formula & symmetry & system & functional & result & experimental value \\
\hline
monoclinic Ag2MnO3 & C2/m & - & PBE & D_calc 6.86 g/cm3; cohesive energy (E_coh) 3.90 eV per atom & - \\
tetragonal MgAl2S4 (magnesium thioaluminate) & I-4 & - & GW (G₀W₀@r²SCAN) & theoretical VBM–CBM gap 5.3 eV & MgAl2S4 (Pnma): band gap = 4.33 eV (single crystal, 13 K, optical absorption) \\
Zn2SnS4 & I-42m & - & r²SCAN+rVV10 & net spin moment 0.0 μ_B/atom & - \\
orthorhombic Li2CO3 (lithium carbonate) & Imm2 & - & r²SCAN+rVV10 & theoretical lowest direct bandgap 5.71 eV & Li2CO3 (C2/c): optical gap = 7.5 eV (roughly, between 7.1 and 7.6 eV by the onset's assumed shape, at 295 K, by reflection electron energy loss spectroscopy) \\
orthorhombic NiPdGe2 & Pmn21 & - & r2SCAN & enthalpy of formation -0.3 eV per atom & - \\
tetragonal CsVO2 & I-42d & - & r²SCAN+U+rVV10 & enthalpy of formation -2.1 eV per atom & - \\
NaLu2AuO4 & R-3m & - & r2SCAN & D_calc 9.05 g/cm3; ΔE vs. competing phases 110 meV per atom; cohesive energy (E_coh) 5.74 eV per atom & - \\
orthorhombic Sc7Os2Te2 & Imm2 & spin-paired calculation & r2SCAN & bulk modulus K 84 GPa & - \\
tetragonal Re2Be2Si & I4/mmm & - & r2SCAN & volume per atom 12 Å³/atom & - \\
hexagonal perovskite Ba5Nb4O15 & - & - & HSE06 & net spin moment 0.0 μ_B/atom & - \\
monoclinic Ga2P3H3 & Cc & - & r2SCAN & D_calc 2.95 g/cm3; ΔE vs. competing phases 71 meV per atom; cohesive energy (E_coh) 3.06 eV per atom & - \\
monoclinic CsInSe2 & C2/c & - & PBE & net spin moment 0.0 μ_B/atom & - \\